DFT results

compound & space group & case & measured & functional & remark & result \\
\hline
LiBiTe2 & R-3m & temperature: 300, carriers: holes, doping: 19 & - & AMSET in r2SCAN with spin-orbit coupling & - & Seebeck coefficient calculated with AMSET at 300 K and a hole concentration of 10¹⁹ cm⁻³ 255 uV/K \\
hexagonal HgO & - & - & formation enthalpy -90.18 kJ/mol (trigonal, 298.15 K) & optB86b-vdW & - & heat of formation -0.4 eV/atom \\
tetragonal NbSiSb & P4/nmm & - & - & r2SCAN & - & photon-energy span of the hyperbolic band 0.00 eV; chroma C* 6; lightness in CIE L*a*b* colour space 75; a* (redness/greenness) 1; CIE 1976 colour parameter b* -6; minimum plasma frequency over polarization directions 2.36 eV \\
orthorhombic Cd$_{2}$SnO$_{4}$ & Pbam & - & - & r2SCAN+rVV10 & - & density 7.70 g/cc; ΔE vs. competing phases -17 meV/atom; atomisation energy per atom 4.12 eV/atom \\
hexagonal LiHfSn & P6$_{3}$/mmc & - & - & r2SCAN & - & heat of formation -0.4 eV/atom \\
orthorhombic CaSiH & Cmcm & - & - & r2SCAN with the coupling to phonons & - & r2SCAN Sommerfeld coefficient 2.45 mJ/(mol K²) \\
ReTc3 & Pm-3m & - & - & r2SCAN & - & heat of formation 0.1 eV/atom \\
rhombohedral Bi$_{2}$SnS$_{4}$ & R$\bar{3}$m & - & - & r2SCAN & without LO-TO splitting & highest optical phonon frequency at Γ 258 cm^-1 \\
rhombohedral Na$_{2}$ZnAlH$_{2}$ & R3m & - & - & r2SCAN & - & total magnetic moment per atom 0.0 μB/atom \\
LiCuO2 & P21/c & gap: HSE06, wavelength: 589, thickness: 500 & - & an independent-particle absorption spectrum (r2SCAN+rVV10, shifted to HSE06's gap) & - & calculated optical absorption edge minus bandgap 0.14 eV; refractive index at a wavelength of 589 nm 3.58; Δn at 589 nm 0.892 \\
tetragonal MgMnSeS & P4/nmm & transition: Néel & - & r2SCAN fit to orders, Monte Carlo & - & T_N from exchange constants fitted to spin-configuration energies 83 K \\
orthorhombic KInCl$_{2}$ & Cmcm & - & - & r2SCAN & - & high-frequency dielectric constant ε$_{∞}$ (r2SCAN) 4.09 \\
orthorhombic SrBr$_{2}$·H$_{2}$O & Pnma & - & - & r2SCAN+rVV10 & - & maximum zone-center phonon frequency without the nonanalytic correction 3672 cm^-1; dS/dΩ of the strongest Raman line within 120–400 cm⁻¹ 3.9 10⁻⁹ per cm and steradian; total Raman scattering efficiency in the 120–400 cm⁻¹ range (excluding LO modes) 15.6 10⁻⁹ per cm and steradian; Raman area ratio A$_{peak}$/A$_{total}$ (strongest peak within 120–400 cm⁻¹ over full spectrum) 1 % \\
MgNiAl2 & Fm-3m & - & - & r2SCAN & - & heat of formation -0.1 eV/atom \\
half-Heusler ZrNiGe & F-43m & - & - & HSE06 & - & total magnetic moment per atom 0.0 μB/atom \\
GaSe & P-6m2 & - & GaSe (phase not stated): electron mass 0.5 m_e (in the basal plane) & r2SCAN+D4 & - & conduction-band density of states effective mass 0.23 m_e; smallest splitting between the lowest and next conduction bands near the conduction band minimum 0.16 eV; electron effective mass in the lightest direction 0.20 m_e; heaviest principal electron mass 0.26 m_e; splitting between the lowest and next conduction bands at the conduction band minimum 0.81 eV; density of states effective mass of holes m$_{dh}$ 0.76 m_e \\
monoclinic Ho$_{2}$CrO$_{6}$ & C2/c & compare: mixture & - & RPBE against the same mixture & - & RPBE formation energy with respect to the mixture of competing phases 54 meV/atom \\
CsBiTi2O6 & P4/mmm & - & - & r2SCAN, of the electrons alone & - & Δn 0.082; refractive index 2.078 \\
BeAlB & F-43m & - & - & r2SCAN & only rough, in a semimetal & middle principal plasma frequency normalised by the highest 1 \\
trigonal KLiSiF$_{6}$ & P312 & - & - & HSE06, on the structure from r2SCAN+rVV10, of the electrons alone, at long wavelengths & - & n (HSE06) 1.332; birefringence at the HSE06 level 0.005 \\
monoclinic Na$_{2}$HfO$_{3}$ & C2/m & - & - & r2SCAN+rVV10 & - & density 6.25 g/cc; ΔE vs. competing phases -101 meV/atom; atomisation energy per atom 5.80 eV/atom \\
orthorhombic PdS$_{2}$ & Pbca & - & formation enthalpy -81 kJ/mol (298 K, thermochemical tables) & optB86b-vdW & - & heat of formation -0.3 eV/atom \\
orthorhombic WOsPt & Ama2 & - & - & r2SCAN & - & volume per atom 15 Å^3/atom \\
Cs2Sn2O3 & I213 & - & Cs2Sn2O3 (orthorhombic, Pnma): density 4.84 g/cm³ & r2SCAN+rVV10 & - & density 5.18 g/cc; ΔE vs. competing phases -47 meV/atom; atomisation energy per atom 4.06 eV/atom \\